Within SevenNet-l3i5 (machine-learned potential), Sr2Si (Fm-3m) (on the lattice of Ca2Si) is found to have a B$_{0}$ of 62 GPa.
AlAuCo$_{2}$O$_{4}$ (C2/m) was studied in GGA-PBEsol, where its near-Fermi-level density of states (DOS, window half-width ≈ 0.2 eV) equals 0.356 states/eV per atom.
Within rev-vdW-DF2, MoNbSSe$_{3}$ (P3m1) (remark: doubtful: it includes the strain energy of another functional's geometry) is found to have an enthalpy of formation of -0.8 eV per atom.
GaO$_{3}$Sc (R$\bar{3}$) ([11$\bar{2}$0] axis strained uniaxially by -0.75%) was studied in GGA-PBEsol, where its lattice parameter a equals 5.169 Å, its c-axis length equals 13.85 Å, its theoretical density equals 5.087 g/cm^3, its average distance from each atom to its closest neighbor equals 1.965 Å, its minimum first-shell distance around Ga equals 1.943 Å and its maximum distance from Ga to its first-shell neighbors equals 2.093 Å.
Within GGA-PBE, Br$_{5}$CsPbSn (Fmmm) is found to have an enthalpy of formation of -1.2 eV per atom.
Within GGA-PBEsol, 10H-SZn ((10$\bar{1}$0) in-plane biaxial strain of -1.6%) is found to have a calculated electronic band gap of 2.1 eV. Measurements on unstrained SZn (zincblende, F-43m) find a band gap of 3.7 eV (300 K).
HfS$_{7}$SeSn$_{3}$ (P3m1) (same cell size and shape as TiSn$_{3}$S$_{7}$Se) was studied in r²SCAN+rVV10, where its calculated minimum direct band gap equals 1.740 eV.
Within GGA-PBEsol, cubic perovskite AgF$_{3}$Mg is found to have a theoretical density of 5.226 g/cm^3, an average distance from each atom to its closest neighbor of 2.121 Å, a lattice parameter a of 3.917 Å and an average of the 12 shortest interatomic distances from the Ag site of 2.770 Å. When AgF3Mg (Pm-3m) is measured, a = 3.918 Å (powder).
NbOTe (Pmn21) was studied in PET-OMat-S (machine-learned potential), where its Hill shear modulus equals 33.41 GPa and its E$_{Hill}$ equals 89.38 GPa.
GeNi$_{2}$Si (P2$_{1}$) was studied in r2SCAN meta-GGA, where its average volume per atom equals 12 Å3/atom.
CoMn$_{2}$Ni (Pmmm) ((001) in-plane biaxial strain of +2%) was studied in MEAM (force field), where its average volume per atom equals 12 Å3/atom.
8H-SiC (P63mc) was studied in GGA-PBE, where its lattice parameter a equals 3.095 Å, its c-axis length equals 20.24 Å, its theoretical density equals 3.171 g/cm^3, its average distance from each atom to its closest neighbor equals 1.895 Å, its minimum first-shell distance around C equals 1.894 Å and its maximum distance from C to its first-shell neighbors equals 1.903 Å. In the lab, it shows a = 3.078, c = 20.108 Å (8H). In the lab, SiC (α (hexagonal), P63mc) shows a density of 3.21 g/cm³.
TaRuCoIn (P4mm) was studied in GGA-PBE, where its near-Fermi-level density of states (DOS, window half-width ≈ 0.2 eV) equals 0.724 states/eV per atom, its average Fermi velocity equals 1.958 10⁵ m/s, its spin polarization near the Fermi level equals 5.89 %, its ħω_p (directional average) equals 2.769 eV, its intraband plasma frequency ω$_{p}$ (E ∥ ab) equals 3.055 eV and its ρ × λ (directional average) equals 18.38 10⁻¹⁶ Ω m².
BiSbSe$_{2}$Te (R3m) was studied in GW (G0W0@PBEsol), where its calculated electronic band gap equals 0.6 eV. When BiSbSe2Te (phase not stated) is measured, the band gap is 0.3 eV (single crystal, approximate, bulk gap of topological insulator).
GeSi$_{3}$ (P3m1) ((10$\bar{1}$0) in-plane biaxial strain of +2%) was studied in GW (G0W0@PBE), where its calculated minimum direct band gap equals 1.169 eV.
As$_{3}$Ga$_{4}$Sb (R3m) ((0001) in-plane biaxial strain of -1.6%) was studied in PET-OMAD-S (machine-learned potential), where its average volume per atom equals 24 Å3/atom.
LuNi2B2C (I4/mmm) (-1.5% biaxial strain in the (001) plane) was studied in GGA-PBEsol, where its calculated electronic band gap equals 0.0 eV. In experiments on unstrained LuNi2B2C (I4/mmm), the band gap is 0 eV (a metal, no gap).
Within r2SCAN meta-GGA, a sheet of CdMnCl4 (+1.2% biaxial strain in its plane) is found to have an electron affinity χ of 3.8 eV.
Within GGA-PBE, InGaAlP3 (Imm2) (+1.5% biaxial strain in the (001) plane) is found to have a maximum distance from Al to its first-shell neighbors of 2.413 Å and an out-of-plane strain ε$_{⊥}$ for the (001) orientation of -1.459 %.
Within optB88-vdW, Si$_{2}$Sn (I4/mmm) (remark: doubtful: it relaxed to a cell whose proportions differ from the given one's by over 8%) is found to have a near-Fermi-level density of states (DOS, window half-width ≈ 0.2 eV) of 0.457 states/eV per atom, an average Fermi velocity of 10.15 10⁵ m/s and a structural energy difference relative to the I41/amd form of 65.10 meV atom⁻¹.
Within r2SCAN meta-GGA, Al$_{2}$LaLuO$_{6}$ (P4/mmm) (pressure: 7.5 GPa) (remark: doubtful) is found to have a direction-averaged hole mass m$_{h}$ (harmonic mean) of 0.879 m₀.
Cl$_{5}$INa$_{6}$ (Cmmm) ((001) in-plane biaxial strain of +0.5%) was studied in GGA-PBE (remark: doubtful), where its direction-averaged hole mass m$_{h}$ (harmonic mean) equals 1.299 m₀.
O$_{6}$SW (P4/mmm) was studied in MACE-MPA-0 (machine-learned potential), where its B$_{0}$ equals 214 GPa.
Within PET-OMat-S (machine-learned potential), cubic SrRuO3 (Pm-3m) (at 5 GPa) is found to have an enthalpy with the Cmcm phase taken as zero of 8.780 meV atom⁻¹.